When NaAgI6 (P-1) is calculated with PET-OMAD-S (machine-learned potential), the shear modulus (Hill average) is 4.58 GPa, the Young's modulus (Hill average) is 11.98 GPa, the Poisson's ratio (Hill average) is 0.307, the longitudinal speed of sound in a polycrystal is 1.907 km/s, the transverse speed of sound in a polycrystal is 1.006 km/s and the elastic Debye temperature is 97.21 K. We ran PET-OMat-S (machine-learned potential) on NbTa2PO10 (Cm) and found that its shear modulus (Hill average) is 69.64 GPa, its Young's modulus (Hill average) is 177.2 GPa, its Poisson's ratio (Hill average) is 0.272, its longitudinal speed of sound in a polycrystal is 5.881 km/s, its transverse speed of sound in a polycrystal is 3.292 km/s and its elastic Debye temperature is 477.6 K. When Mo3W2Nb4 (P-3m1) is calculated with PET-OMAD-S (machine-learned potential), the shear modulus (Hill average) is 72.03 GPa, the Young's modulus (Hill average) is 194.4 GPa, the elastic constant C11 is 306.0 GPa, the elastic constant C12 is 165.1 GPa, the elastic constant C13 is 173.5 GPa and the elastic constant C33 is 296.1 GPa. When Ni3Co3Mo2 (P-6m2) is calculated with PET-OMat-S (machine-learned potential), the shear modulus (Hill average) is 109.0 GPa, the Young's modulus (Hill average) is 283.9 GPa, the elastic constant C11 is 394.8 GPa, the elastic constant C12 is 168.1 GPa, the elastic constant C13 is 149.9 GPa and the elastic constant C33 is 422.4 GPa. When TiYF6 (Fm-3m) is calculated with SevenNet-l3i5 (machine-learned potential), the shear modulus (Hill average) is 28.59 GPa, the Young's modulus (Hill average) is 77.18 GPa, the elastic constant C11 is 204.9 GPa, the elastic constant C12 is 26.03 GPa, the elastic constant C44 is 9.95 GPa and the Poisson's ratio (Hill average) is 0.350. When AlRuLa (C2/m) is calculated with MACE-MPA-0 (machine-learned potential), the shear modulus (Hill average) is 34.76 GPa, the Young's modulus (Hill average) is 84.46 GPa, the Poisson's ratio (Hill average) is 0.215, the longitudinal speed of sound in a polycrystal is 3.823 km/s, the transverse speed of sound in a polycrystal is 2.304 km/s and the elastic Debye temperature is 268.4 K. We ran PET-MAD-S 1.6 (machine-learned potential) on ScZrN (P-6m2) and found that its shear modulus (Hill average) is 81.41 GPa, its Young's modulus (Hill average) is 199.8 GPa, its elastic constant C11 is 289.6 GPa, its elastic constant C12 is 89.71 GPa, its elastic constant C13 is 36.97 GPa and its elastic constant C33 is 215.6 GPa. We ran DFT (PBEsol) on AlIn5P4Sb2 (P3m1) (using the In5AlAs4Sb2 cell parameters) and found that its shear modulus (Hill average) is 26.35 GPa, its Young's modulus (Hill average) is 65.18 GPa, its elastic constant C11 is 78.65 GPa, its elastic constant C12 is 23.58 GPa, its elastic constant C13 is 18.84 GPa and its elastic constant C33 is 91.92 GPa. We ran MACE-MPA-0+D3(BJ) (machine-learned potential) on CdV2O6 (cadmium metavanadate) (Amm2) and found that its shear modulus (Hill average) is 12.68 GPa, its Young's modulus (Hill average) is 35.22 GPa, its Poisson's ratio (Hill average) is 0.389, its longitudinal speed of sound in a polycrystal is 4.628 km/s, its transverse speed of sound in a polycrystal is 1.972 km/s and its elastic Debye temperature is 255.3 K. When ordered AlAs0.375Sb0.625 (R3m) is calculated with MACE-MPA-0 (machine-learned potential), the shear modulus (Hill average) is 26.19 GPa, the Young's modulus (Hill average) is 68.31 GPa, the elastic constant C11 is 96.47 GPa, the elastic constant C12 is 38.65 GPa, the elastic constant C13 is 36.38 GPa and the elastic constant C33 is 108.1 GPa. When Al3NiCoIrZr3 (P-62c) is calculated with SevenNet-0 (machine-learned potential), the shear modulus (Hill average) is 21.42 GPa, the Young's modulus (Hill average) is 61.12 GPa, the highest zone-centre vibration of the computed cell is 275.1 cm⁻¹, the energy relative to the P-6 order is -7.219 meV/atom, the Poisson's ratio (Hill average) is 0.426 and the longitudinal speed of sound in a polycrystal is 4.756 km/s. When Cu2Fe3 (P-3m1) is calculated with MACE-MPA-0 (machine-learned potential), the shear modulus (Hill average) is 30.71 GPa, the Young's modulus (Hill average) is 85.30 GPa, the elastic constant C11 is 170.0 GPa, the elastic constant C12 is 132.3 GPa, the elastic constant C13 is 66.97 GPa and the elastic constant C33 is 279.5 GPa. When GdO2 (C2/m) is calculated with r2SCAN meta-GGA, the shear modulus (Hill average) is 58.47 GPa, the Young's modulus (Hill average) is 155.3 GPa, the largest spin moment on one atom is 6.916 μB, the Poisson's ratio (Hill average) is 0.328, the longitudinal speed of sound in a polycrystal is 5.415 km/s and the transverse speed of sound in a polycrystal is 2.740 km/s. We ran SevenNet-l3i5 (machine-learned potential) on Ta2Ca3O3S4 (P63) and found that its shear modulus (Hill average) is 19.80 GPa, its Young's modulus (Hill average) is 52.85 GPa, its elastic constant C11 is 76.95 GPa, its elastic constant C12 is 40.51 GPa, its elastic constant C13 is 38.76 GPa and its elastic constant C33 is 90.56 GPa. When Cd2Ni3Cu3 (Pmmm) (using the Pt3Ni3Cd2 cell parameters) is calculated with MACE-MPA-0 (machine-learned potential), the shear modulus (Hill average) is 35.87 GPa, the Young's modulus (Hill average) is 92.16 GPa, the Poisson's ratio (Hill average) is 0.285, the longitudinal speed of sound in a polycrystal is 3.804 km/s, the transverse speed of sound in a polycrystal is 2.087 km/s and the elastic Debye temperature is 281.4 K. When BiAg2Pd5 (I4/mmm) is calculated with PET-MAD-S 1.6 (machine-learned potential), the shear modulus (Hill average) is 43.34 GPa, the Young's modulus (Hill average) is 116.8 GPa, the elastic constant C11 is 175.4 GPa, the elastic constant C12 is 93.05 GPa, the elastic constant C13 is 113.4 GPa and the elastic constant C33 is 162.2 GPa. We ran DFT (PBEsol) on GaAlS2Se (Cm) and found that its shear modulus (Hill average) is 20.94 GPa, its Young's modulus (Hill average) is 52.06 GPa, its Poisson's ratio (Hill average) is 0.243, its longitudinal speed of sound in a polycrystal is 4.163 km/s and its transverse speed of sound in a polycrystal is 2.426 km/s. We ran DFT (PBEsol) on hcp metallic lithium (remark: doubtful: the result may have an error that comes from the set-up or the analysis) and found that its shear modulus (Hill average) is 4.52 GPa and its Young's modulus (Hill average) is 12.23 GPa. In experiments on Li (Im-3m), the Young's modulus is 10.7 GPa (298 K, Hill average of elastic constants measured by nanoindentation). In experiments on Li (β (bcc, A2), Im-3m), the shear modulus is 4.2 GPa. When PbTa2 (I4/mmm) is calculated with PET-OMat-S (machine-learned potential), the shear modulus (Hill average) is 65.72 GPa, the Young's modulus (Hill average) is 170.1 GPa, the elastic constant C11 is 222.2 GPa, the elastic constant C12 is 143.6 GPa, the elastic constant C13 is 77.05 GPa and the elastic constant C33 is 212.4 GPa. When TiZnNa2Te4 (I-4) is calculated with PET-OMat-S (machine-learned potential), the shear modulus (Hill average) is 5.85 GPa, the Young's modulus (Hill average) is 16.10 GPa, the elastic constant C11 is 33.60 GPa, the elastic constant C12 is 19.02 GPa, the elastic constant C13 is 18.74 GPa and the elastic constant C33 is 21.45 GPa. When VCo7 (P-6m2) is calculated with SevenNet-l3i5 (machine-learned potential), the shear modulus (Hill average) is 70.03 GPa, the Young's modulus (Hill average) is 183.5 GPa, the elastic constant C11 is 256.5 GPa, the elastic constant C12 is 133.5 GPa, the elastic constant C13 is 86.70 GPa and the elastic constant C33 is 327.1 GPa. We ran SevenNet-0+D3(BJ) (machine-learned potential) on WMnAg2O6 (R3) and found that its shear modulus (Hill average) is 14.53 GPa, its Young's modulus (Hill average) is 41.47 GPa, its elastic constant C11 is 157.6 GPa, its elastic constant C12 is 92.14 GPa, its elastic constant C13 is 69.86 GPa and its elastic constant C33 is 105.3 GPa. We ran MACE-MPA-0 (machine-learned potential) on InLaH6 (R-3m) (remark: doubtful: the cell is unstable against strain in DFT) and found that its shear modulus (Hill average) is 27.81 GPa, its Young's modulus (Hill average) is 71.78 GPa, its elastic constant C11 is 115.5 GPa, its elastic constant C12 is 33.43 GPa, its elastic constant C13 is 31.10 GPa and its elastic constant C33 is 94.60 GPa. We ran r2SCAN meta-GGA on PbZrSr2O6 (C2/m) and found that its shear modulus (Hill average) is 68.82 GPa, its Young's modulus (Hill average) is 178.3 GPa, its Poisson's ratio (Hill average) is 0.296, its longitudinal speed of sound in a polycrystal is 5.990 km/s and its transverse speed of sound in a polycrystal is 3.226 km/s. When Al2SSeTe (P1) (P1 site ordering, fraction of unlike pairs = 62%) is calculated with PET-OMat-S (machine-learned potential), the shear modulus (Hill average) is 17.15 GPa, the Young's modulus (Hill average) is 41.91 GPa, the highest zone-centre vibration of the computed cell is 413.0 cm⁻¹, the energy relative to the Cm order is -10.89 meV/atom, the Poisson's ratio (Hill average) is 0.222 and the longitudinal speed of sound in a polycrystal is 3.683 km/s. We ran PET-OMat-S (machine-learned potential) on NiCoMn5 (R3m) and found that its shear modulus (Hill average) is 86.88 GPa, its Young's modulus (Hill average) is 203.9 GPa, its elastic constant C11 is 269.2 GPa, its elastic constant C12 is 52.40 GPa, its elastic constant C13 is 1.25 GPa and its elastic constant C33 is 289.8 GPa. We ran PET-OMat-S (machine-learned potential) on Al2CuCo (P4/mmm) and found that its shear modulus (Hill average) is 66.29 GPa, its Young's modulus (Hill average) is 171.8 GPa, its elastic constant C11 is 192.7 GPa, its elastic constant C12 is 115.9 GPa, its elastic constant C13 is 120.9 GPa and its elastic constant C33 is 164.1 GPa. We ran PET-OMAD-S (machine-learned potential) on Nb3Se (Pm-3n) and found that its shear modulus (Hill average) is 80.80 GPa, its Young's modulus (Hill average) is 207.4 GPa, its elastic constant C11 is 279.8 GPa, its elastic constant C12 is 99.87 GPa, its elastic constant C44 is 75.20 GPa and its Poisson's ratio (Hill average) is 0.284. When Al2Cu4Co (R-3m) is calculated with SevenNet-0 (machine-learned potential), the shear modulus (Hill average) is 39.55 GPa, the Young's modulus (Hill average) is 106.9 GPa, the elastic constant C11 is 167.2 GPa, the elastic constant C12 is 91.38 GPa, the elastic constant C13 is 82.06 GPa and the elastic constant C33 is 246.8 GPa. We ran PET-OMat-S (machine-learned potential) on hexagonal NiSe (P63/mmc) and found that its shear modulus (Hill average) is 27.38 GPa, its Young's modulus (Hill average) is 75.85 GPa, its elastic constant C11 is 151.8 GPa, its elastic constant C12 is 98.25 GPa, its elastic constant C13 is 83.43 GPa and its elastic constant C33 is 158.0 GPa. We ran PET-OMat-S (machine-learned potential) on Ag3Zr (Pm-3m) (using the VAg3 cell parameters) and found that its shear modulus (Hill average) is 22.60 GPa, its Young's modulus (Hill average) is 64.63 GPa, its elastic constant C11 is 169.7 GPa, its elastic constant C12 is 146.4 GPa, its elastic constant C44 is 35.17 GPa and its Poisson's ratio (Hill average) is 0.430. We ran Stillinger-Weber (force field) on ordered Cd0.8Zn0.2S0.8Se0.2 (R3m) and found that its shear modulus (Hill average) is 40.23 GPa, its Young's modulus (Hill average) is 99.78 GPa, its elastic constant C11 is 120.9 GPa, its elastic constant C12 is 36.92 GPa, its elastic constant C13 is 33.75 GPa and its elastic constant C33 is 125.1 GPa.